{"formula": "CrMg4S5", "sg": "C2/m", "xc": "r2SCAN", "volume per atom [A^3/atom]": 17.4}
{"formula": "BiTlS4", "sg": "Pcca", "xc": "r2SCAN+rVV10", "volume per atom [A^3/atom]": 24.3}
{"formula": "rock-salt PbSe", "sg": "Fm-3m", "xc": "r2SCAN", "volume per atom [A^3/atom]": 29.5, "experiment": "volume = 28.67 Å³/atom (298 K, diffraction)"}
{"formula": "PbLaBi3Nb2O11Te", "sg": "P21", "xc": "r2SCAN", "volume per atom [A^3/atom]": 15.6}
{"formula": "BeGeP2", "sg": "P-4m2", "xc": "r2SCAN", "volume per atom [A^3/atom]": 17.5}
{"formula": "Sn5Sb6", "sg": "Cmmm", "xc": "r2SCAN", "volume per atom [A^3/atom]": 29.0}
{"formula": "Nb4YbSr2O8Te", "sg": "P2_1/m", "xc": "PBEsol", "volume per atom [A^3/atom]": 14.9}
{"formula": "WBO4", "sg": "Amm2", "xc": "r2SCAN", "volume per atom [A^3/atom]": 9.7}
{"formula": "Ta2Ca2O6F", "sg": "Fd-3m", "xc": "r2SCAN", "volume per atom [A^3/atom]": 12.5, "experiment": "volume = 12.86 Å³/atom (diffraction)"}
{"formula": "GaB4N4", "sg": "P-6m2", "xc": "r2SCAN+rVV10", "volume per atom [A^3/atom]": 11.0}
{"formula": "Mg7Ti9N16", "sg": "P2/m", "xc": "r2SCAN", "volume per atom [A^3/atom]": 9.7}
{"formula": "Si3As4O12", "sg": "C2", "xc": "r2SCAN+rVV10", "volume per atom [A^3/atom]": 14.4}
{"formula": "Al2Ge", "sg": "P-3m1", "xc": "optB86b-vdW", "volume per atom [A^3/atom]": 17.3}
{"formula": "Ti3Pb4GeO12", "sg": "I4mm", "xc": "r2SCAN", "volume per atom [A^3/atom]": 13.2}
{"formula": "CuTe5", "sg": "C2/m", "xc": "rev-vdW-DF2", "volume per atom [A^3/atom]": 28.2}
{"formula": "VTaO4", "sg": "P4_2", "xc": "r2SCAN+U", "volume per atom [A^3/atom]": 11.1}
{"formula": "C20H56Br", "sg": "Cmm2", "xc": "r2SCAN+rVV10", "volume per atom [A^3/atom]": 10.2}
{"formula": "In2Sc4O9", "sg": "P321", "xc": "HSE06", "volume per atom [A^3/atom]": 12.0}
{"formula": "Nb3Sb", "sg": "Pm-3n", "xc": "PBEsol", "volume per atom [A^3/atom]": 18.0, "experiment": "volume = 18.19 Å³/atom (diffraction)"}
{"formula": "NiZnO2", "sg": "P4/mmm", "xc": "r2SCAN+U", "volume per atom [A^3/atom]": 9.4}
{"formula": "ZnBeTe2", "sg": "I-42d", "xc": "HSE06+D3", "volume per atom [A^3/atom]": 24.2}
{"formula": "CdCsBr2Cl", "sg": "P4/mmm", "xc": "r2SCAN", "volume per atom [A^3/atom]": 32.4}
{"formula": "ScTeI", "sg": "Pmmn", "xc": "r2SCAN+D4", "volume per atom [A^3/atom]": 34.2}
{"formula": "In5CuK4Se10", "sg": "Cc", "xc": "r2SCAN+rVV10", "volume per atom [A^3/atom]": 28.1}